First-principles data

crystal & space group & case & theory & theoretical energy band gap [eV] & experiment \\
\hline
CuSCN (copper(I) thiocyanate) & Pbca & - & r²SCAN+rVV10 & 2.5 & CuSCN (β): optical gap = 3.6 eV (p-type, excess CNS, diffuse reflectance) \\
tetragonal CsPb₂Br₅ & - & r2SCAN+rVV10 optimized structure & CAM-B3LYP & 6.5 & optical gap = 3.54 eV (tetragonal layered, powder, solid-state electronic absorption) \\